When Mg3B5C (P-6m2, no. 187) is calculated with DFT (PBEsol), the bulk modulus B0 is 161 GPa. We ran r2SCAN+rVV10 on AgInSnSe4 (I-4, no. 82) and found that its bulk modulus B0 is 35 GPa. When Pb5Bi2Te8 (C2/m, no. 12) is calculated with r2SCAN+rVV10, the bulk modulus B0 is 42 GPa. We ran DFT (r2SCAN) on tetragonal magnesium fluoride and found that its bulk modulus B0 is 105 GPa. Experimentally, it has a bulk modulus of 99.6 GPa (rutile, isothermal, ultrasonic). We ran r2SCAN+U on AgPb2Zn2V3O12 (I41/acd) and found that its bulk modulus B0 is 109 GPa. When AlAsO3 (R-3) is calculated with DFT (r2SCAN), the bulk modulus B0 is 43 GPa. We ran r2SCAN+rVV10 on Zn2CoS3 (I-4m2, no. 119) and found that its bulk modulus B0 is 80 GPa. When Ag2HgGeTe2S2 (C2, no. 5) is calculated with r2SCAN+rVV10, the bulk modulus B0 is 42 GPa. We ran DFT (r2SCAN) on LaGaO (Cmcm, no. 63) and found that its bulk modulus B0 is 63 GPa. We ran DFT (r2SCAN) on Lu2MoO6 (P2/c, no. 13) and found that its bulk modulus B0 is 174 GPa. When C40 vanadium disilicide is calculated with DFT (r2SCAN), the bulk modulus B0 is 188 GPa. Experiment gives it a bulk modulus of 167.2 GPa (single crystal, Hill average of measured single-crystal elastic constants). When silicon telluride (Si2Te3) (P-31m, no. 162) is calculated with r2SCAN+D4, the bulk modulus B0 is 29 GPa. We ran r2SCAN+U on Cr3(P2O7)2 (P-1) and found that its bulk modulus B0 is 90 GPa. When hexagonal GeSb2Te4 (R-3m) is calculated with DFT (r2SCAN), the bulk modulus B0 is 24 GPa. When indium monoxide (InO) (I4/mmm, no. 139) is calculated with r2SCAN+rVV10, the bulk modulus B0 is 99 GPa. We ran DFT (r2SCAN) on BaOs4Si4 (I4/m, no. 87) and found that its bulk modulus B0 is 193 GPa. We ran r2SCAN+U on Ta3V5O15 (P-1, no. 2) and found that its bulk modulus B0 is 201 GPa. When Tl2RhIrS4 (R-3m) is calculated with r2SCAN+rVV10, the bulk modulus B0 is 80 GPa. We ran DFT (r2SCAN) on Cs4BaSr3Sb3AsO12 (R3, no. 146) and found that its bulk modulus B0 is 31 GPa. We ran DFT (r2SCAN) on TiNbO2 (R-3m, no. 166) and found that its bulk modulus B0 is 241 GPa. We ran DFT (r2SCAN) on Ba3LaAgMn2O9 (P321, no. 150) and found that its bulk modulus B0 is 109 GPa. When V3ON (R-3) is calculated with DFT (r2SCAN), the bulk modulus B0 is 226 GPa. We ran r2SCAN+rVV10 on Ba6O (R-3, no. 148) and found that its bulk modulus B0 is 12 GPa. When sodium aluminate (NaAlO2) (P21/c, no. 14) is calculated with DFT (PBEsol), the bulk modulus B0 is 73 GPa. When Sc2InS4 (Fd-3m, no. 227) is calculated with DFT (r2SCAN), the bulk modulus B0 is 58 GPa. We ran r2SCAN+U on Ca3WO6 (R-3) and found that its bulk modulus B0 is 118 GPa. We ran r2SCAN+rVV10 on Cs2Rb3SnP3 (P21/c) and found that its bulk modulus B0 is 19 GPa. When chalcopyrite zinc silicon phosphide is calculated with r2SCAN+rVV10, the bulk modulus B0 is 96 GPa. As measured, it has a bulk modulus of 97.5 GPa (powder). We ran DFT (r2SCAN) on Ca3Pd (Pnma, no. 62) and found that its bulk modulus B0 is 29 GPa. We ran DFT (r2SCAN) on Mg2ZnF6 (Pnnm, no. 58) and found that its bulk modulus B0 is 109 GPa. When LiLa2NbO6 (P21/c, no. 14) is calculated with DFT (r2SCAN), the bulk modulus B0 is 103 GPa. When YNb5C6 (C2/m) is calculated with DFT (PBEsol), the bulk modulus B0 is 284 GPa.